- orthorhombic SnS [Ama2]: r2SCAN+rVV10 mass per unit volume 5.13 g/cm³, cohesive energy per atom 3.77 eV per atom; vs experiment: SnS (Pnma): density 5.08 g/cm³ (288 to 298 K), cohesive energy 682 kJ/mol, or 3.53 eV per atom (heats of formation)
- trigonal NaGdAu2Ge2 [P-3m1]: GGA-PBE largest atomic magnetic moment 6.95 μB, μ_0M_s 0.00 T, unsigned degree of spin polarisation at EF 0.0 %, min(E_non-FM) − EFM -1 meV per magnetic atom
- triclinic (C12H8Cl)Cl [P-1]: HSE06+D3 calculated min. direct gap 3.58 eV, mass per unit volume 1.57 g/cm³
- monoclinic CrVCl4 [C2/c], element: Cr: r2SCAN+U+V (U and V by linear response) maximum local magnetic moment (r2SCAN+U+V) 3.49 μB
- orthorhombic Cs2AgVS4 [Fddd]: GGA-PBE net magnetic moment μ 0.00 μB/atom
- tetragonal U2GeN2 [I4/mmm]: GGA-PBE V/N 16.8 A^3/atom
- trigonal Cs6Pd2Pt [P-3m1]: GGA-PBE mass per unit volume 4.46 g/cm³, cohesive energy per atom 1.89 eV per atom
- tetragonal SrAgSeF [P4/nmm]: HSE calculated min. direct gap 2.12 eV
- LaMgSi [P4/nmm]: GGA-PBE net magnetic moment μ 0.22 μB/atom
- LiNbO3-type LiOsO3: r2SCAN with spin-orbit coupling θ_cant 0.00 degrees, weak ferromagnetic moment per magnetic atom 0.000 μB
- hexagonal Tm2In [P63/mmc], compare: mixture: RPBE (remark: 4f levels left out) GGA-RPBE atomic volume 28.16 A^3/atom, ΔEf (RPBE) -0.327 eV per atom; vs experiment: volume 26.58 Å³/atom (diffraction)
- L12 MnPd3 [Pm-3m]: r²SCAN (remark: the magnetic order is undecided) net magnetic moment μ 0.00 μB/atom
- orthorhombic PbB2O3F2 [Iba2]: r2SCAN+rVV10 ΔEf -2.61 eV per atom
- V2Ni3Pt3 [R-3m]: r²SCAN V/N 13.2 A^3/atom
- monoclinic K2MoO2S2 [C2/c]: r2SCAN+rVV10 ΔEf -1.72 eV per atom
- tetragonal MnNi2Pt [P4/mmm], transition: Curie: PBE force theorem, Monte Carlo Curie temperature from the magnetic force theorem 742 K
- monoclinic KCrSnO4 [Pm]: r²SCAN largest atomic magnetic moment 2.46 μB, μ_0M_s 0.00 T, min(E_non-FM) − EFM -7 meV per magnetic atom
- layered perovskite Li2SrTa2O7 [I4/mmm]: r²SCAN ΔEf -3.05 eV per atom
- triclinic Ba2H3PO4(HPO3)2 [P1]: HSE calculated min. direct gap 7.48 eV
- cubic Sr2FeH6 [Fm-3m]: r²SCAN H2 release energy 1.26 eV per molecule, first-stage gravimetric H2 release capacity 0.85 %
- orthorhombic Ti5W3B4N4 [Pmm2]: r²SCAN V/N 10.0 A^3/atom
- tetragonal MgPd [P4/mmm]: r²SCAN mass per unit volume 6.93 g/cm³, cohesive energy per atom 3.62 eV per atom, total DOS at the Fermi energy 0.33 per eV per atom
- monoclinic P2S2I4 [C2/m]: optB86b-vdW V/N 33.9 A^3/atom
- orthorhombic SrCa3S4 [Cmmm]: HSEsol ΔEf -2.36 eV per atom
- tetragonal ScTi5Te2 [P-4m2]: GGA-PBE V/N 18.3 A^3/atom
- monoclinic NaMnCrO4 [P21/m]: r2SCAN+rVV10 mass per unit volume 4.08 g/cm³, energy relative to the most stable decomposition products -9 meV per atom, cohesive energy per atom 5.08 eV per atom
- cubic ZrCo2Zn [Fm-3m]: r²SCAN ΔEf -0.23 eV per atom
- tetragonal Eu2CuBe3Ge4 [P-4m2]: r²SCAN largest atomic magnetic moment 6.71 μB, μ_0M_s 0.00 T, unsigned degree of spin polarisation at EF 0.0 %, min(E_non-FM) − EFM -1 meV per magnetic atom
- monoclinic MnSbF8 [Cc]: r2SCAN+U+rVV10 ΔEf -2.52 eV per atom
- Cs2MoO4 [Cmcm]: GGA-PBE net magnetic moment μ 0.00 μB/atom
- orthorhombic Na2CuBi [Cmcm]: HSE calculated min. direct gap 1.06 eV
- rhombohedral Rb2NiPdF6 [R3m]: r2SCAN+U largest atomic magnetic moment 1.73 μB, μ_0M_s 0.15 T